BaMgBiF in P4/nmm
functional: AK13
theoretical E_gap: 2.00 eV
measured: band gap = 0.9 eV (LaOAgS-type (1111) tetragonal, powder, diffuse reflectance)

cubic Ba₂LaVO₆ in Fm-3m
functional: vdW-DF-C09
theoretical E_gap: 1.54 eV